Calculated properties

| Crystal | Space group | Case | Theory | Remark | Result | measured |
|---|---|---|---|---|---|---|
| Co<sub>2</sub>P | Fm-3m, #225 | - | r2SCAN meta-GGA | - | calculated band gap 0.00 eV | - |
| YNbN<sub>2</sub> | P6<sub>3</sub>/mmc, #194 | (10-11) slab | r2SCAN meta-GGA | - | surface energy 2.28 J/m² | - |
| LaTaO<sub>4</sub> | P2/c, #13 | - | r2SCAN meta-GGA | without LO-TO splitting | highest zone-center phonon 788 cm⁻¹ | LaTaO4 (P21/c): highest zone-centre phonon = 832 cm⁻¹ (polycrystal, 97.5% dense, infrared reflectivity fit) |
| Cu<sub>13</sub>Be<sub>3</sub>Ge<sub>2</sub> | P-6m2, #187 | - | r2SCAN meta-GGA | - | volume 11.3 Å³ per atom | - |